rhombohedral SrAl₂TiO₆ in #148; PBEsol; calculated direct band gap: 3.397 eV
BaPbO3 in C2/m; HSE06; calculated direct band gap: 2.610 eV
hexagonal SrCaNBr in #186; GW (G0W0 from HSE06); calculated direct band gap: 3.928 eV
tetragonal MgBeGe₂P₄ in #82; PBEsol; calculated direct band gap: 1.198 eV
lithium niobate-type zinc metagermanate; SCAN0; calculated direct band gap: 4.762 eV
TiSiC2 in P63mc, on the lattice of HfSiC2; PBEsol; calculated direct band gap: 1.077 eV
monoclinic Ba₂Ca₂SiGeSe₈ in #6; DD-RSH-CAM; calculated direct band gap: 3.345 eV
tetragonal magnesium indium selenide (MgIn₂Se₄) in #121; Hartree-Fock; calculated direct band gap: 7.909 eV
zinc-blende SiGe in #216, (111)-plane biaxial strain: +1.5%; HSE06; calculated direct band gap: 2.173 eV
H₄NF-III, under +3% shear between [110] and [001]; SCAN0; calculated direct band gap: 10.15 eV; energy difference ΔE with respect to the unstrained lattice: 0.437 meV atom⁻¹; σ_shear: 0.780 GPa
rhombohedral AlBNAs in #160, (112̄0) in-plane biaxial strain of -3%, no out-of-plane cell relaxation; MS2; calculated direct band gap: 1.210 eV
rutile stannic oxide, (110) in-plane biaxial strain of +3.6%, no out-of-plane cell relaxation; HSE06; calculated direct band gap: 1.907 eV [experimental value: SnO2 (P42/mnm): band gap 3.5 eV (n-type electrode)]
triclinic zinc metatitanate (ZnTiO₃) in #2, (001)-plane biaxial strain: +2%; HSEsol; calculated direct band gap: 4.934 eV [experimental value: unstrained ZnTiO3 (R-3): band gap 3.1 eV]
CaCdO2 in P4/mmm; evGW0@r2SCAN; calculated direct band gap: 2.860 eV [experimental value: Cd0.5Ca0.5O (alloy, Fm-3m): optical gap 2.83 eV]
monoclinic hafnia in #14, under +3.38% shear between [001] and [010]; LDA (VWN); calculated direct band gap: 3.984 eV [experimental value: unstrained HfO2 (monoclinic, P21/c): smallest direct gap 5.61 eV (powder, 300 K, diffuse reflectance)]
orthorhombic KTlS₃ in #36, under +1.12% shear between [001] and [010]; DSH; calculated direct band gap: 2.411 eV